First-principles data

r2SCAN meta-GGA gives Sr2ZrPbO6 (Pmma) a volume per atom of 14.3 Å3/atom.
r2SCAN meta-GGA predicts that Mg2TiPN4 (Fmm2) has a harmonic mean of the directional hole effective masses of 2.008 m_0 and a largest atomic spin magnetic moment of 0.692 μ_B.
HSEsol predicts that CoPtPd2 (I-4m2) has a volume per atom of 14.2 Å3/atom.
MACE-MPA-0 (machine-learned potential) predicts that Si13C (Imm2) (under an applied pressure of 10 GPa) has a volume per atom of 17.1 Å3/atom.
PET-OMAD-S (machine-learned potential) predicts that GeBi2Se2Te2 (R-3m) (remark: doubtful: it relaxed to a cell whose proportions differ from the given one's by over 8%; without LO-TO splitting) has a top zone-centre optical mode of 168 1/cm.
r2SCAN meta-GGA gives Sr2ZrNi3Sb4 (P-4m2) (remark: without LO-TO splitting) a top zone-centre optical mode of 223 1/cm.
DFT (PBEsol) gives SrMnP2 (I4/mmm) (under an applied pressure of 1.5 GPa) a ρ of 4.669 g/cm^3, an average nearest-neighbor distance of 2.547 angstrom and a mean first-shell distance at the P site of 2.636 angstrom.
HSE06 hybrid DFT gives Ba3O (Cmme) an enthalpy of formation of -1.28 eV per atom.
r²SCAN+D3(BJ) gives CO2-I a volume per atom of 13.5 Å3/atom. Measurements on CO2 (Pa-3) find a volume of 14.82 Å³/atom (150 K, diffraction).
DFT (PBEsol) predicts that TiNi3Au2 (Cmmm) has a bulk modulus B_0 of 199 GPa.
DFT-LDA predicts that Hf2NbAl (Cmcm) (remark: doubtful: it includes the strain energy of another functional's geometry) has an enthalpy of formation of -0.20 eV per atom.
rVV10 gives C5H3Br2N (Fmm2) a harmonic mean of the directional hole effective masses of 1.202 m_0.
DFT (PBEsol) predicts that rock-salt HfN (Fm-3m) has a transverse acoustic velocity v_T in polycrystalline form of 3.556 km/s and a θ_D^el of 522.7 K. When it is measured, the Debye temperature is 421 K (B1, calorimetric, computed per mole of metal atoms only, low-temperature specific heat).
DD-r²SCANH predicts that C6H10O3 (P32) (at 4 GPa) has a calculated bandgap energy of 8.39 eV.
DFT-LDA predicts that Cu3AsS4 (Pc) (remark: doubtful: it includes the strain energy of another functional's geometry) has an enthalpy of formation of -0.24 eV per atom. In experiments on Cu3AsS4 (phase not stated), the formation enthalpy is -0.2231 eV/atom (298 K, EMF).
DFT-LDA predicts that CoPt2Ni5 (I4/mmm) (ε_[001] = +1.5%, uniaxial) has a density of electronic states g(E) within roughly 0.2 eV on either side of the Fermi level of 1.454 states/eV per atom, a near-E_F spin polarization of -63.59 % and a largest atomic spin magnetic moment of 1.812 μ_B.
rVV10 predicts that ordered WS1.5Se0.5 (R3m) (-3.6% equibiaxial strain in (0001)) has an energy relative to the unstrained structure of 42.74 meV per atom and an average in-plane stress (σ_xx + σ_yy)/2 (tensile > 0) of -10.44 GPa.
G0W0+BSE predicts that LiAlSiGeO6 (P2) (+0.5% equibiaxial strain in (010)) has a ground-state direct-exciton binding energy of 1.285 eV, a first bright exciton energy E_X of 6.884 eV and a refractive index at 589 nm including excitonic effects of 1.543.
WC gives 2H-BaNiO3 (P63/mmc) an average electron effective mass of 1.29 m_0.
PET-OMat-S (machine-learned potential) gives PdAlSn (R3m) a minimum optical phonon frequency ω_min at the Γ point (imaginary modes negative) of 75.84 1/cm.
TM predicts that B19 VPt (ε_[100] = +2.4%, uniaxial) (remark: doubtful: the average over energy may be far from the value at the Fermi level itself, and can even change the other way) has a density of electronic states g(E) within roughly 0.2 eV on either side of the Fermi level of 1.012 states/eV per atom.
PBE0-1/3 predicts that VSe (Cmcm) (remark: doubtful) has a calculated bandgap energy of 3.80 eV.
rMS-RPBEl predicts that ordered Si0.5Sn0.5 (F-43m) (-0.75% equibiaxial strain in (111)) has a volume per atom of 27.3 Å3/atom.
r2SCAN meta-GGA gives NiAs-type MgTe (P63/mmc) (+1% uniaxial strain along [1-100], other dimensions held) an average electron effective mass of 0.29 m_0.